Calculated properties

## LiNbO3-type MnTiO3, (0001) biaxial strain, ε∥ = -2.4%, ε⊥ = 0
MACE-MPA-0 (machine-learned potential) results
strain-induced change in total energy: 17.37 meV/atom
average in-plane normal stress (+ tensile, − compressive): -10.63 GPa

## SnIn4Se4 [#205]
r2SCAN+D3(BJ)-ATM results
atomic volume: 29.2 Å3/atom

## C2H6Br5SeTa [#36]
r2SCAN+D3(BJ) results
length of lattice vector a: 8.459 Å
unit-cell edge length b: 12.28 Å
unit-cell parameter c: 11.45 Å
calculated density: 3.850 g/cc
average nearest-neighbor distance: 1.699 Å
shortest center-to-vertex distance in the H coordination polyhedron: 1.085 Å

## pyrochlore bismuth iridate, (111) in-plane biaxial strain of -0.75%
PBEsol results
power reflection coefficient at 589 nm: 15.39 %
refractive index at 589 nm: 2.191
extinction coefficient at 589 nm: 0.420
refractive index at 193 nm: 1.695
extinction coefficient at 193 nm: 1.689

## Zr3VC2P2 [P-3m1]
HSE06 results
calculated Eg: 0.00 eV

## AlCo4W [#216]
HSE06 results
remark: doubtful
formation energy: 0.07 eV atom⁻¹

## Al2YLaO6 [#44], ε_[100] = +1.6%, uniaxial
WC results
calculated minimum direct band gap: 4.016 eV

## Cd3SbBr3 [#221]
SCAN results
formation energy: -0.66 eV atom⁻¹

## InRuO4 [#14]
vdW-DF-cx results
total magnetic moment per atom: 0.17 μB per atom

## D03 triiron silicide, ε_[001] = -1.2%, uniaxial
PET-OMat-S (machine-learned potential) results
atomic volume: 10.8 Å3/atom
lab value: unstrained Fe3Si (Fm-3m): volume 11.34 Å³/atom (diffraction)

## CsKMg2BiSb [Aem2], on the lattice of RbKMg2BiSb
M05-2X results
calculated Eg: 3.23 eV

## C14H12N2O4 [#2], (001) in-plane biaxial strain of +1.6%
HSE06+D3 results
remark: doubtful: the cell may not be fully relaxed
calculated Eg: 4.19 eV

## B20 manganese silicide, (110) in-plane biaxial strain of +0.5%
PBEsol+DMFT results
maximum long-time d-shell magnetic moment in the paramagnetic phase: 0.670 μ_B
instantaneous d-shell moment (maximum over sites): 1.964 μ_B
quasiparticle mass renormalization: 1.817

## Ti3B2O [#12]
r²SCAN results
atomic volume: 10.8 Å3/atom

## Al2PSb [#156], same cell size and shape as Ga2PSb
r²SCAN results
Hill shear modulus: 38.88 GPa
Hill-averaged Young's modulus: 98.89 GPa
elastic tensor component C11: 128.3 GPa
elastic tensor component C12: 47.52 GPa
elastic tensor component C13: 36.08 GPa

## C10H2CuF12O4 [P-1]
optB86b-vdW+U+SOC results
largest local spin magnetic moment μ_spin: 0.653 μ_B
largest absolute orbital contribution to an atom's magnetic moment: 0.037 μ_B

## Pd4CeCa3 [#123]
SOGGA results
total magnetic moment per atom: 0.06 μB per atom

## IrFeCaGe2 [#119], (100) in-plane biaxial strain of +1.5%
PBEsol results
electronic DOS in a window of about ±0.2 eV centered on the Fermi energy: 0.742 states/eV per atom
spin polarization ratio near the Fermi energy: -54.64 %
largest local spin magnetic moment μ_spin: 0.983 μ_B
strain-induced change in total energy: 4.788 meV/atom
average in-plane normal stress (+ tensile, − compressive): 2.910 GPa

## Ga4Au3PdBa2 [#115]
HSE12s results
electronic DOS in a window of about ±0.2 eV centered on the Fermi energy: 0.459 states/eV per atom

## Ga3InP3Sb [#156]
HSE06 results
calculated minimum direct band gap: 0.224 eV

## In6GaP7 [R3]
MACE-MPA-0 (machine-learned potential) results
Hill shear modulus: 30.14 GPa
Hill-averaged Young's modulus: 79.04 GPa
elastic tensor component C11: 116.8 GPa
elastic tensor component C12: 49.65 GPa
elastic tensor component C13: 42.65 GPa
elastic tensor component C33: 124.5 GPa

## Hf3Pb2CaO9 [#65], external pressure of 1.5 GPa
PBEsol results
atomic volume: 13.6 Å3/atom

## TiMoS3Se [R3m]
BEEF-vdW results
electronic DOS in a window of about ±0.2 eV centered on the Fermi energy: 0.379 states/eV per atom

## Mg6GeO8 [Fm-3m]
mTASK results
remark: doubtful
directionally averaged hole effective mass (harmonic mean): 1.378 m0